Ge3Si (P3m1), -2.25% biaxial strain in the (0001) plane, other dimensions held by GGA-PBE (remark: doubtful: the gap is so narrow that the bands may be crossed or inverted) -> theoretical bandgap energy 0.1 eV
zinc-blende MgO by GW (G0W0@PBE) -> theoretical bandgap energy 6.0 eV; vs measured: MgO (phase not stated): band gap 7.8 eV (bulk value, approximate)
rock-salt PbSe (Fm-3m, No. 225), +0.8% biaxial strain in the (001) plane by HSE06 hybrid DFT -> theoretical bandgap energy 0.9 eV; vs measured: unstrained PbSe (cubic, Fm-3m): band gap 0.28 eV (direct)
HgZnSSe (P3m1, No. 156), +1.6% biaxial strain in the (0001) plane, other dimensions held by HSE06 hybrid DFT -> theoretical bandgap energy 0.8 eV
ZnSe2 (zinc selenide) (P63/mmc, No. 194) by r2SCAN+D3(BJ) -> theoretical bandgap energy 0.0 eV
cubic perovskite CaZrO3 by HSE06 hybrid DFT -> theoretical bandgap energy 4.8 eV
CaSrZr2O6 (calcium strontium zirconium oxide) (Amm2, No. 38) by HSE06@PBE -> theoretical bandgap energy 5.5 eV
Au3Ag3Sb2 (P-6m2) by PBE+D3 -> theoretical bandgap energy 0.0 eV
HfTa2C3 (hafnium tantalum carbide) (P21/m, No. 11) by optB88-vdW -> theoretical bandgap energy 0.0 eV
Ag4Ga4SSe7 (Pm, No. 6) by HSEsol -> theoretical bandgap energy 0.0 eV
MgS (magnesium sulfide) (F-43m, No. 216) by HSE06@PBE -> theoretical bandgap energy 4.5 eV
Cd2ZnTe3 (cadmium zinc telluride) (Cm, No. 8), +1% uniaxial strain along [001], other dimensions held by HSE06@PBE -> theoretical bandgap energy 1.3 eV
GeCSi6 (R3, No. 146), -3% biaxial strain in the (0001) plane by LAK -> theoretical bandgap energy 0.0 eV
InAlSb2 (P3m1), on the lattice of InGaSb2 by PBE+D3(BJ) -> theoretical bandgap energy 0.3 eV
InGa3N4 (P3m1) by GGA-PBEsol -> theoretical bandgap energy 0.4 eV; vs measured: InGa3N4 (alloy, P63mc): band gap 2.55 eV (film, 105 nm, 295 K, optical transmission)
tetragonal PbTiO3, -1.2% biaxial strain in the (001) plane by HSE06 hybrid DFT -> theoretical bandgap energy 2.9 eV
Zr2AlC MAX phase (P63/mmc), -3% biaxial strain in the (0001) plane, other dimensions held by GGA-PBEsol -> theoretical bandgap energy 0.0 eV
Fe3Ni3AlSb (iron nickel aluminum antimonide) (Amm2, No. 38), +1.5% biaxial strain in the (001) plane by GGA-PBE -> theoretical bandgap energy 0.0 eV
NbVN2 (niobium vanadium nitride) (Pmma, No. 51), +1.5% biaxial strain in the (010) plane, other dimensions held by rev-vdW-DF2 -> theoretical bandgap energy 0.0 eV
HfTiRu2O8 (hafnium titanium ruthenium oxide) (P2/m, No. 10), +2.4% uniaxial strain along [100], other dimensions held by GGA-PBE -> theoretical bandgap energy 0.0 eV
PtGe2 (platinum germanide) (Pnnm, No. 58), +2% biaxial strain in the (001) plane by DFT-LDA -> theoretical bandgap energy 0.0 eV; vs measured: unstrained PtGe2 (Pnnm): band gap 0 eV (metallic, no gap)
CdInAlO4 (cadmium indium aluminum oxide) (R3m, No. 160) by DFT-LDA -> theoretical bandgap energy 1.0 eV
Sn4SSe2Te (Pmm2, No. 25), +1% biaxial strain in the (001) plane by HSEsol (remark: doubtful: the step to a band edge, which was taken from another method's bands, may not hold here) -> theoretical bandgap energy 0.0 eV
Sr2ZrSnO6 (strontium zirconium tin oxide) (P4/mcc, No. 124) by HSE03 -> theoretical bandgap energy 4.5 eV